Calculated properties

Calculations on ZnCd3STe3 (P3m1) with MACE-MPA-0 (machine-learned potential) yield a formation energy of -0.45 eV/atom.
With optB86b-vdW, we obtain for Sc4Bi2AsTe (Cmmm) a formation energy of -1.01 eV/atom.
Calculations on Zr3Nb2MoN6 (P3m1) with HSE06 yield a formation energy of -1.27 eV/atom.
Calculations on cubic Ba$_{4}$Ag (Pm$\bar{3}$m) with r2SCAN yield a formation energy of -0.07 eV/atom.
With SG4, we obtain for GaAl4N2P3 (I-4m2) a formation energy of -0.58 eV/atom.
Calculations on orthorhombic Bi$_{2}$Te$_{2}$Se (Immm) with PBEsol yield a formation energy of -0.19 eV/atom. When Bi2Te2Se (R-3m) is measured, the formation enthalpy is -102 kJ/mol (at 298 K, by electromotive force measurements).
Calculations on K2LiAlH6 (Fm-3m) with r2SCAN+D3(BJ)-ATM yield a formation energy of -0.39 eV/atom.
Calculations on Ge7C3 (Imm2) with PBEsol yield a formation energy of 0.54 eV/atom.
Calculations on rhombohedral SrAg$_{6}$F$_{8}$ (R$\bar{3}$) with LDA (remark: doubtful: it includes the strain energy of another functional's geometry) yield a formation energy of -1.75 eV/atom.
With SCAN+rVV10, we obtain for trigonal Ba$_{2}$CaS$_{3}$ (P$\bar{3}$m1) a formation energy of -2.45 eV/atom.
Calculations on tetragonal BaAu$_{3}$Ge (I4mm) with PBEsol yield a formation energy of -0.52 eV/atom.
With r2SCAN+SOC, we obtain for rhombohedral RhCu$_{5}$ (R32) a formation energy of 0.03 eV/atom.
Calculations on tetragonal BaZnAl$_{3}$ (I4mm) with LDA yield a formation energy of -0.28 eV/atom.
Calculations on rhombohedral ordered Mg$_{0.5}$Zn$_{0.5}$Te (R3m) with r2SCAN yield a formation energy of -0.79 eV/atom.
With r2SCAN, we obtain for hexagonal YHf$_{2}$B$_{6}$ (P6/mmm) a formation energy of -0.91 eV/atom.
Calculations on rhombohedral Sr$_{2}$TeI$_{2}$ (R$\bar{3}$m) with RPA@r2SCAN yield a formation energy of -2.08 eV/atom.
With r2SCAN, we obtain for monoclinic Cs$_{2}$KRbAg$_{2}$Sb$_{2}$ (Pm) a formation energy of -0.49 eV/atom.
Calculations on monoclinic InGaS$_{2}$Te (Cc) with SCAN+rVV10 yield a formation energy of -0.58 eV/atom.
With optPBE-vdW, we obtain for monoclinic Au$_{2}$ZnSiSe$_{2}$S$_{2}$ (C2) a formation energy of -0.35 eV/atom.
With AM05, we obtain for rhombohedral Sn$_{2}$Pb$_{3}$Se$_{2}$Te$_{3}$ (R3m) (remark: doubtful: it includes the strain energy of another functional's geometry) a formation energy of -0.39 eV/atom.
Calculations on Pd4Cu3 (R3) with PBEsol yield a formation energy of -0.07 eV/atom.
Calculations on tetragonal Na$_{2}$LiGaI$_{4}$ (I4/mmm) with WC yield a formation energy of -1.16 eV/atom.
With r2SCAN, we obtain for rhombohedral PbRhCl$_{6}$ (R$\bar{3}$m) a formation energy of -0.90 eV/atom.
With rMS-RPBEl, we obtain for tetragonal Cu$_{2}$SnSiS$_{4}$ (I$\bar{4}$2m) (remark: doubtful: it includes the strain energy of another functional's geometry) a formation energy of -0.27 eV/atom.
Calculations on trigonal RbScMnCl$_{6}$ (P312) with MACE-MPA-0 (machine-learned potential) yield a formation energy of -1.88 eV/atom.
Calculations on ZnHg3Te4 (R3m) with HSE06 yield a formation energy of -0.35 eV/atom.
Calculations on Al4BP5 (R3m) with LDA yield a formation energy of -0.42 eV/atom.
With PET-OMat-S (machine-learned potential), we obtain for tetragonal V$_{2}$Ni$_{4}$AlGa$_{5}$ (I4/mmm) a formation energy of -0.35 eV/atom.
Calculations on Hf3ZrO8 (I-42m) with r2SCAN yield a formation energy of -3.85 eV/atom.
With SevenNet-0 (machine-learned potential), we obtain for monoclinic AgAuICl (Cm) a formation energy of -0.33 eV/atom.
With optB88-vdW, we obtain for tetragonal Ba$_{4}$ZnIn (P4/mmm) a formation energy of -0.29 eV/atom.
With LDA, we obtain for tetragonal NaAgCdSiTe$_{4}$ (I$\bar{4}$) (remark: doubtful: it includes the strain energy of another functional's geometry) a formation energy of -0.25 eV/atom.